Simulation summary

Task: estimate the r2SCAN result for CuPdNi3 (C2/m).
Answer: volume magnetization μ_0M 0.47 T and electron spin polarisation at ε_F -69 %

Q: What does r2SCAN+rVV10 give for CrTe2 (P63mc)?
A: The volume magnetization μ_0M is 0.38 T and the electron spin polarisation at ε_F is 30 %.
Experiment gives CrTe2 (P-3m1) a saturation moment per atom of 0.5667 μB.

Task: estimate the r2SCAN result for Al2Ca5Sb (I4/mcm).
Answer: volume magnetization μ_0M 0.089 T and electron spin polarisation at ε_F 11 %

Task: estimate the r2SCAN result for FePt2 (C2/m).
Answer: volume magnetization μ_0M 1.08 T and electron spin polarisation at ε_F -41 %